trigonal ScInN2 (space group P3m1), +2.4% biaxial strain in the (0001) plane by MACE-MPA-0 (machine-learned potential) => energy relative to the unstrained cell 10.19 meV/atom, mean in-plane stress, positive in tension 4.115 GPa
B2 HfRu (space group Pm-3m) by DFT (PBE) => density of states within about 0.2 eV of the Fermi level 0.223 states/eV per atom, mean Fermi velocity 6.237 10⁵ m/s, shear modulus (Hill average) 97.73 GPa, Young's modulus (Hill average) 251.8 GPa, elastic constant C11 375.1 GPa, elastic constant C12 109.6 GPa
AlB2-type TiB2 (space group P6/mmm), +2.4% uniaxial strain along [1-100], other dimensions held by DFT (PBEsol) => resistivity at 300 K 7.0 μΩ cm [experiment: unstrained TiB2 (P6/mmm): resistivity = 7 μΩ cm]
rhombohedral NaNCO (space group R3m) by DFT (PBEsol) => energy of formation -0.97 eV per atom [experiment: formation enthalpy = -405 kJ/mol (298.15 K, critically evaluated thermochemical data)]